Simulation summary

## Ba3O2Se (I4/mmm)
SevenNet-0 (machine-learned potential) results
volume: 28 A^3/atom

## Cs4MnGe2O7 (P-1)
PBE+U results
volume: 24 A^3/atom

## strontium titanium oxide SrTiO₃ (Amm2, No. 38)
SevenNet-l3i5 (machine-learned potential) results
volume: 12 A^3/atom
lab value: SrTiO3 (Pm-3m): volume 11.91 Å³/atom (diffraction)

## Ni
DFT (PBE) results
volume: 11 A^3/atom
lab value: volume 10.94 Å³/atom (diffraction)